First-principles data

Task: estimate the PET-OMat-S+D3(BJ) (machine-learned potential) result for β-InSe.
Answer: volume per atom 29.5 Å^3/atom

Q: What does DFT-PBE give for GeSi4C5 (R3m)?
A: The volume per atom is 10.8 Å^3/atom.

Q: What does PBEsol+D3(BJ) give for AlB5N6 (P-62m) (ε_[1-100] = -1.5%, uniaxial)?
A: The theoretical smallest valence-to-conduction band gap at the same k-point is 3.793 eV.

Task: estimate the PET-OMat-S (machine-learned potential) result for Sc3In2Ga3 intermetallic (P-6m2).
Answer: E_f -0.34 eV per atom

Task: estimate the GW (G0W0 from PBE) result for LiF (Fm-3m) (+0.5% uniaxial strain along [001]).
Answer: theoretical smallest valence-to-conduction band gap at the same k-point 13.27 eV
In experiments on unstrained LiF (Fm-3m), the band gap is 14.0 eV.

Task: estimate the PBE+U result for Cu2CoSnS4 (copper cobalt tin sulfide) (Fmm2) (+3% strain along [001], no Poisson relaxation).
Answer: largest single-site spin moment (m_max) 2.431 μ_B

Task: estimate the PBE+D3(BJ) result for Rb2FCl (P4/mmm).
Answer: me* 0.46 m_0

Task: estimate the MACE-MPA-0 (machine-learned potential) result for Ru5Ir (R32) (-3% uniaxial strain along [11-20]).
Answer: volume per atom 13.8 Å^3/atom

Q: What does CHGNet 0.3.0 (machine-learned potential) give for Gd2RuMnO6 (gadolinium ruthenium manganese oxide) (Fm-3m)?
A: The volume per atom is 12.4 Å^3/atom.

Task: estimate the GW (G0W0 from PBE) result for cubic PbTiO3 (Pm-3m) (started as Pmmm).
Answer: theoretical electronic band gap 2.83 eV

Task: estimate the LDA (VWN) result for CrSBr (Pmmn) (ε_[001] = -1.6%, uniaxial).
Answer: largest single-site spin moment (m_max) 2.777 μ_B
Experiment gives unstrained CrSBr (orthorhombic FeOCl-type, Pmmn) an ordered moment of 3.09 μB (for Cr, 1.8 K, neutron powder diffraction).

Task: estimate the EAM (force field) result for Co2Ni (Cm) (+3% uniaxial strain along [001]).
Answer: volume per atom 11.5 Å^3/atom

Task: estimate the DFT-PBE result for SrBaRu2O6 (strontium barium ruthenium oxide) (P4/mmm) (remark: doubtful: it includes the strain energy of another functional's geometry).
Answer: E_f -1.83 eV per atom

Task: estimate the DFT-PBEsol result for LaBiFe2O6 (lanthanum bismuth iron oxide) (P4/mmm).
Answer: magnetic moment 0.56 μ_B/atom

Q: What does DFT-PBEsol give for SrMnO3 (C2221) (+3% biaxial strain in the (001) plane, other dimensions held) (remark: not the ground state)?
A: The largest single-site spin moment (m_max) is 2.687 μ_B and the mean biaxial stress (tension positive) is 7.967 GPa.
When unstrained SrMnO3 (4-layer polytype, C2221) is measured, the ordered moment is 2.27 μB (for Mn, neutron powder diffraction).

Q: What does DFT-PBEsol give for ordered Sc0.5Ga0.5N (P3m1) (+4.5% biaxial strain parallel to (11-20))?
A: The me* is 0.20 m_0.

Q: What does PBE+D3(BJ)-ATM give for MoSi2-type Au2Al (I4/mmm) (under 16 GPa)?
A: The lowest q = 0 optical phonon frequency ν_opt (minus sign if imaginary) is 114.2 1/cm.

Task: estimate the RPBE result for Cu3Bi intermetallic (Fm-3m).
Answer: D(E) averaged from about 0.2 eV below to about 0.2 eV above EF 0.363 states/eV per atom and mean Fermi velocity ⟨vF⟩ 7.614 10⁵ m/s

Q: What does DFT-PBEsol give for Sc2InAl2N5 (R-3m) (+2% uniaxial strain along [0001], other dimensions held)?
A: The average distance from each atom to its closest neighbor is 2.171 Å, the shortest Sc–neighbor distance in the first coordination shell is 2.203 Å and the longest Sc–X distance (X = first-shell neighbor) is 2.229 Å.

Task: estimate the DFT-PBE result for In7P6As (Imm2).
Answer: volume per atom 26.8 Å^3/atom

Q: What does PET-OMAD-S (machine-learned potential) give for stage-1 LiC6 ((0001)-plane biaxial strain: +3%, cell clamped out of plane)?
A: The lowest q = 0 optical phonon frequency ν_opt (minus sign if imaginary) is 100.5 1/cm.

Q: What does DFT-r2SCAN give for TaPt3 intermetallic (Pmmn)?
A: The longest Pt–X distance (X = first-shell neighbor) is 2.848 Å.

Q: What does PET-OMAD-S (machine-learned potential) give for GaAl2P3 (gallium aluminum phosphide) (Cc)?
A: The volume per atom is 20.4 Å^3/atom.

Task: estimate the DFT (LDA) result for TaTiS2Se2 (C2/m) (remark: doubtful: it includes the strain energy of another functional's geometry).
Answer: E_f -1.18 eV per atom